First-principles data

Compound & Symmetry & Case & Method & Result & observed \\
\hline
KSbO3 & Pnma & -2.4% biaxial strain in the (100) plane & PET-OMAD-S (machine-learned potential) & volume 12 Å³/atom & unstrained KSbO3 (R-3): volume 15.11 Å³/atom (diffraction) \\
WSSe & - & two-dimensional (2D) nanosheet & PBE & calculated smallest direct gap 1.696 eV & - \\
10H-zinc sulfide & P63mc & P63mc starting geometry & HSE06@PBE & calculated smallest direct gap 3.336 eV & ZnS (sphalerite, F-43m): band gap 3.6 eV \\
VCrB7C & Pm & +1.5% biaxial strain parallel to (001) & WC & density of states within about 0.2 eV of the Fermi level 0.142 states/eV per atom; energy relative to the unstrained cell 6.694 meV/atom; mean in-plane stress, positive in tension 8.979 GPa & - \\